Computed values

Compound & Space group & System & Method & Result & observed \\
\hline
NaGe2N3 & Cmc21 & - & GGA-PBE & static permittivity 10 & - \\
In2Al2S5O & C2 & +1% uniaxial strain along [100] & GGA-PBE & hole mass (harmonic mean over directions) 1.093 m_e & - \\
cubic lead hafnium oxide & Pm$\bar{3}$m & - & TPSS & volume 14 Å³ per atom & PbHfO3 (Pbam): volume 13.97 Å³/atom (diffraction) \\
tetragonal SnHfSr$_{2}$O$_{6}$ & P4/mmm & at p = 3 GPa & CHGNet 0.3.0 (machine-learned potential) & volume 14 Å³ per atom & - \\